First-principles data

lithium niobate-type magnesium titanate
functional: MACE-MPA-0 (machine-learned potential)
remark: without LO-TO splitting
highest phonon wavenumber at q = 0 (without LO–TO splitting): 787 cm-1
measured: MgTiO3 (R-3): highest zone-centre phonon = 714 cm⁻¹ (powder, 293 K, Raman spectroscopy)

WV3S8 [P-6m2]
functional: rVV10
remark: without LO-TO splitting
highest phonon wavenumber at q = 0 (without LO–TO splitting): 410 cm-1